Computed values

We ran r2SCAN on Sc4N (scandium nitride) (R-3m, #166) and found that its volume per atom is 19.3 Å3/atom.
We ran r2SCAN on YInN2 (R-3m) and found that its volume per atom is 13.6 Å3/atom.
We ran r2SCAN on Sc8O7 (scandium oxide) (P2/c, #13) and found that its volume per atom is 11.9 Å3/atom.
We ran HSE06 on LaOs3O9 (lanthanum osmium oxide) (P-3c1, #165) and found that its volume per atom is 12.8 Å3/atom.
We ran HSE06 on Ba3SrCa4Re8O24 (P1, #1) and found that its volume per atom is 18.7 Å3/atom.
When Zn3MoO6 (Pban) is calculated with r2SCAN, the volume per atom is 12.1 Å3/atom.
When MnCo4InAl2 intermetallic (I4/mmm, #139) is calculated with r2SCAN, the volume per atom is 12.6 Å3/atom.
When Fe2P-type Pd2Ge is calculated with PBEsol, the volume per atom is 14.7 Å3/atom.
When Ga2SiTe5 (I-42d, #122) is calculated with r²SCAN+rVV10, the volume per atom is 31.4 Å3/atom.
We ran r²SCAN+U+rVV10 on BiNi2AlO6 (bismuth nickel aluminum oxide) (Pnma, #62) and found that its volume per atom is 11.2 Å3/atom.
When Al3CrO6 (aluminum chromium oxide) (R-3, #148) is calculated with HSE06, the volume per atom is 8.8 Å3/atom.
When Sr4SnO5 (strontium tin oxide) (Cm, #8) is calculated with r2SCAN, the volume per atom is 17.2 Å3/atom.
We ran r2SCAN on Ba2CuTaTe5 (barium copper tantalum telluride) (C2/m, #12) and found that its volume per atom is 34.4 Å3/atom.
We ran r2SCAN on Cu2ScAlO4 (C2/m) and found that its volume per atom is 11.3 Å3/atom.
When NiAlAsSe (P3m1, #156) is calculated with r²SCAN+rVV10, the volume per atom is 19.0 Å3/atom.
We ran r²SCAN+rVV10 on ScHf(CN2)2N (C2, #5) and found that its volume per atom is 12.1 Å3/atom.
We ran r2SCAN on Lu2NiIn2Sn4 intermetallic (Cmmm, #65) and found that its volume per atom is 23.2 Å3/atom.
When Y2MnCo8Cu (P-6m2) is calculated with r2SCAN, the volume per atom is 14.1 Å3/atom.
We ran r²SCAN+U on Cs3FeI3Br2F (P1, #1) and found that its volume per atom is 46.0 Å3/atom.
When ZnV4S8 (zinc vanadium sulfide) (F-43m, #216) is calculated with r2SCAN, the volume per atom is 17.9 Å3/atom.
We ran r²SCAN+U on CuMn(CO3)2 (P2_1/c, #14) and found that its volume per atom is 9.9 Å3/atom.
We ran r2SCAN on In2B3 (indium boride) (C2/m, #12) and found that its volume per atom is 15.8 Å3/atom.
When Ta2S5 (Immm) is calculated with r²SCAN+rVV10, the volume per atom is 21.4 Å3/atom.
When AlMoO3 (aluminum molybdenum oxide) (R-3, #148) is calculated with r²SCAN+U, the volume per atom is 10.2 Å3/atom.
We ran r²SCAN+rVV10 on SnMo2O5 (tin molybdenum oxide) (P2_1/c, #14) and found that its volume per atom is 12.9 Å3/atom.
We ran r2SCAN on Y2Sc3Ni3 intermetallic (Pbcm, #57) and found that its volume per atom is 20.3 Å3/atom.
When Fe18Al20Si (iron aluminum silicide) (P2/m, #10) is calculated with r2SCAN, the volume per atom is 13.1 Å3/atom.
When TiMoPt2 intermetallic (Pmma, #51) is calculated with r2SCAN, the volume per atom is 15.2 Å3/atom.
We ran r2SCAN on La2NiN3 (lanthanum nickel nitride) (Immm, #71) and found that its volume per atom is 14.7 Å3/atom.
Measurements on Co3Se4 (C2/m) find a volume of 16.29 Å³/atom (diffraction). When Co3Se4 (cobalt selenide) (P-31m, #162) is calculated with r2SCAN, the volume per atom is 16.8 Å3/atom.
When CSb3 (P321, #150) is calculated with r²SCAN+rVV10, the volume per atom is 26.1 Å3/atom.
We ran r²SCAN+rVV10 on InAlNbTe5 (indium aluminum niobium telluride) (P2_1, #4) and found that its volume per atom is 33.3 Å3/atom.